In the lab, InAg3 (Pm-3m) shows a volume of 17.79 Å³/atom (diffraction).
Task: estimate the DFT (r2SCAN) result for L12 InAg3.
Answer: cell volume per atom 18.4 Å^3/atom

In experiments on CeO2 (Fm-3m), the volume is 13.19 Å³/atom (295 K, diffraction).
Q: What does rev-vdW-DF2 give for fluorite CeO2?
A: The cell volume per atom is 13.6 Å^3/atom.

Task: estimate the hybrid DFT (HSE06) result for LaNiGe2 [Cmcm].
Answer: cell volume per atom 19.2 Å^3/atom

Task: estimate the hybrid DFT (HSE06) result for TlHfSc2 [P4/mmm, No. 123].
Answer: cell volume per atom 23.3 Å^3/atom